Computed values

With HSE06, we obtain for ordered Ba0.25Sr0.75O [Pm-3m, #221] (at a pressure of 4 GPa) a calculated band gap E_g of 3.76 eV.
As measured, unstrained GaSe (P63/mmc) has a band gap of 2.0 eV. With CAM-B3LYP, we obtain for beta-GaSe [P63/mmc] (+1.5% uniaxial strain along [1-100]) a calculated band gap E_g of 4.19 eV.
With HISS, we obtain for Ca4Se2BrCl3 [Cm] a calculated band gap E_g of 4.81 eV.
With PBEsol, we obtain for ZrMo2SiC4 [P3m1, #156] (under biaxial strain of -1% in the (10-10) plane) a calculated band gap E_g of 0.00 eV.